Calculated properties

At the DFT (r2SCAN) level, Zr2SnO5 in #14 shows an average volume per atom of 13.4 Å3/atom.

According to hybrid DFT (HSE06), Bi2MoO6 in #42 has a theoretical energy band gap of 3.84 eV. As measured, Bi2MoO6 (Pca21) has an optical gap of 2.77 eV (indirect-gap Tauc analysis, UV-Vis DRS Tauc plot).

At the DFT (r2SCAN) level, Th2PNF2 in #129 shows a ρ_calc of 8.65 g/cm3, an E_hull (compound itself excluded from the hull) of 49 meV per atom and an E_coh of 6.55 eV atom⁻¹.

At the DFT (r2SCAN) level, SrCu2SiAs in #107 shows a r2SCAN electron-phonon resistivity at 300 K in the lowest-resistivity direction of 16.82 μΩ·cm, a maximum-to-minimum directional resistivity ratio from the r²SCAN functional of 1.2, a Ziman resistivity ρe-ph at T = 77 K (r²SCAN) of 3.12 μΩ·cm, a temperature coefficient of the phonon-limited resistivity at 300 K in r2SCAN of 0.36 % per K, an electron transport lifetime τtr at 300 K (Drude model, r2SCAN) of 13.6 fs and an intraband plasma energy at the r2SCAN level of 4.49 eV.

According to DFT (PBEsol), LuCoNi3P2 in #31 has an enthalpy of formation of -0.89 eV atom⁻¹.

At the DFT (r2SCAN) level, Ti2In5 in P4/mbm shows a ρ_calc of 7.35 g/cm3, an E_hull (compound itself excluded from the hull) of -102 meV per atom, an E_coh of 3.30 eV atom⁻¹ and a density of states at the Fermi level of 0.36 per eV per atom.

At the r2SCAN+rVV10 level, Hg4As2BrCl in Pmma shows an effective hole mass mh* along the direction of largest mass of 3.60 m_0, a VB1–VB2 splitting at the VBM of 0.20 eV, a smallest vertical gap to the next band up among states near the conduction band edge of 1.03 eV, a minimum splitting between the top two valence bands near the VBM of 0.00 eV, a magnitude of the exchange splitting of the conduction band edge of 0.00 eV and an absolute VBM offset between spin channels of 0.00 eV.

According to an independent-particle absorption spectrum (r2SCAN+D4, shifted to HSE06's gap), germanium monosulfide in #44 has an electronic contribution to the relative permittivity at the independent-particle level of 6.31, a zero-frequency birefringence at the independent-particle level of 0.059, an independent-particle refractive index in the long-wavelength limit of 2.51 and a theoretical energy of the absorption threshold above the fundamental gap of 1.18 eV. Experimentally, GeS (Pnma) has an electronic permittivity of 14.8 (along c) and a refractive index of 3.267 (at 589 nm).

According to an optimally tuned hybrid (PBE-based, with a spin-orbit correction), Tl4HgI2Br4 in #128 has an offset of the lowest direct gap above the band gap, calculated with the optimally tuned hybrid of 0.00 eV.

According to DFT (r2SCAN), Rb2ScOF3 in #71 has a magnetic moment per atom of 0.00 μB/atom.

According to DFT (PBEsol), PtZnGe in #131 has a ρ_calc of 10.77 g/cm3 and a density of states at the Fermi level of 0.37 per eV per atom.

According to r2SCAN+rVV10, Pr3NbSb5 in P63/mcm (remark: 4f moments left out) has a magnetic moment per atom of 0.00 μB/atom.

At the hybrid DFT (HSE06) level, Cs2AlH5 in #107 shows a theoretical energy band gap of 2.78 eV.

At the DFT (r2SCAN) level, garnet-type Na3Li3Sc2F12 shows a ρ_calc of 2.78 g/cm3, an E_hull (compound itself excluded from the hull) of -4 meV per atom and an E_coh of 4.90 eV atom⁻¹.

At the DFT (r2SCAN) level, Na3TlF6 in R3 shows a static εr of 5.2.

According to DFT (LDA), Re2TcB in #63 has a TD-DFT optical penetration depth δp at λ = 30.4 nm of 26.6 nm, a TD-DFT optical penetration depth δp at λ = 58.4 nm of 4.3 nm, a TD-DFT reflectivity R at λ = 30.4 nm of 0.26 % and a TD-DFT reflectivity R at λ = 58.4 nm of 42.0 %.

At the DFT (r2SCAN) level, Tl4ICl3 in #229 shows a high-frequency relative permittivity of 5.59.

According to DFT (r2SCAN), Cs2Bi2O5 in P4/mmm has a ρ_calc of 7.10 g/cm3, an E_hull (compound itself excluded from the hull) of 89 meV per atom, an E_coh of 3.48 eV atom⁻¹ and a density of states at the Fermi level of 0.12 per eV per atom.

At the GW (G0W0 from r2SCAN) level, NaCaAs in #189 shows a theoretical energy band gap of 2.07 eV.

At the r2SCAN+rVV10 level, HgGeSe3 in #20 shows an effective hole mass mh* along the direction of largest mass of 1.61 m_0, a VB1–VB2 splitting at the VBM of 0.25 eV, a smallest vertical gap to the next band up among states near the conduction band edge of 0.51 eV and a minimum splitting between the top two valence bands near the VBM of 0.13 eV.

According to DFT (r2SCAN), PbLaAuF8 in #82 has an enthalpy of formation of -2.62 eV atom⁻¹.

According to DFT (r2SCAN), Sc4OsCl4 in #15 has an average volume per atom of 21.9 Å3/atom.

According to the Bethe-Salpeter equation (on r2SCAN's bands), Si2PS3 in #10 has a lowest singlet exciton binding energy from the Bethe–Salpeter equation of 0.357 eV, an E(first non-dark singlet) − E(S1) of 296 meV and a ΔEST of 33.3 meV.

According to rev-vdW-DF2, bismuth telluroiodide in #156 has a ρ_calc of 6.70 g/cm3. When it is measured, the density is 6.91 g/cm³ (experimental density).

At the Boltzmann equation in PET-MAD (on a structure that the potential relaxed and DFT didn't) level, K2Na4S3 in I4/mmm (temperature: 300) shows a phonon mean free path at 50% cumulative lattice thermal conductivity at 300 K (BTE, machine-learning potential) of 10.9 nm.

According to r2SCAN, of the electrons alone, at long wavelengths, lead bromide iodide in #62 has a birefringence of 0.116 and a refractive index n of 2.602.

According to hybrid DFT (HSE06), cubic titanium disulfide has a theoretical energy band gap of 0.20 eV. Experimentally, TiS2 (P-3m1) has a band gap of 0.3 eV (give or take 0.1, an indirect gap, at an unstated temperature, by angle-resolved photoemission, on a nearly stoichiometric sample).

At the DFT (r2SCAN) level, LiV2ReO9 in P4/n shows an enthalpy of formation of -2.21 eV atom⁻¹.

According to DFT (r2SCAN), Ca2Tl5Bi in #139 has a ρ_calc of 9.42 g/cm3, an E_hull (compound itself excluded from the hull) of 65 meV per atom, an E_coh of 2.44 eV atom⁻¹ and a density of states at the Fermi level of 0.49 per eV per atom.

At the optB86b-vdW level, cadmium iodide in #51 shows an average volume per atom of 36.4 Å3/atom. Measurements on CdI2 (P3m1) find a volume of 35.47 Å³/atom (diffraction).

At the r2SCAN+rVV10 level, rubidium magnesium iodide in #148 shows an average volume per atom of 41.6 Å3/atom.

According to hybrid DFT (HSE06), AgAlSnSe4 in I-4 has a theoretical min. direct gap of 2.04 eV and a theoretical Eg^SOC of 1.96 eV. In the lab, AgAlSnSe4 (tetragonal) shows a band gap of 1.85 eV.